Computed values

| formula | space group | system | experiment | method | volume [Å^3/atom] |
|---|---|---|---|---|---|
| TiVMoSi6 | P2, monoclinic | - | - | WC | 13 |
| ordered PbSe0.5Te0.5 | R-3m, rhombohedral | - | - | LDA | 30 |
| CaMnO2 | I41/amd | - | - | LDA | 12 |
| ordered Ga0.5Al0.5Bi | P3m1, trigonal | - | - | MACE-MPA-0 (machine-learned potential) | 33 |
| RuCoNiSi6 | I4mm | at 3 GPa | - | PBEsol | 13 |
| YScIn2N4 | P-1, triclinic | - | - | PBE | 13 |
| TiNi2Zn | Pmmm, orthorhombic | - | - | PET-OMat-S (machine-learned potential) | 13 |
| wurtzite MgTe | - | biaxially strained by +1.5% in the (10-10) plane | unstrained MgTe (P63mc): volume = 33.00 Å³/atom (diffraction) | PET-OMAD-S+D3(BJ) (machine-learned potential) | 32 |
| TiSnS4 | Imma | +1% uniaxial strain along [100] | - | PBE | 23 |
| CsLiZnF4 | P4/mmm | at 6 GPa | - | PBE+D3 | 15 |
| Ca2PCl | P3m1, trigonal | - | - | PET-MAD-S 1.6 (machine-learned potential) | 29 |
| Pb2FeI6 | Fm-3m, cubic | - | - | MACE-MPA-0 (machine-learned potential) | 36 |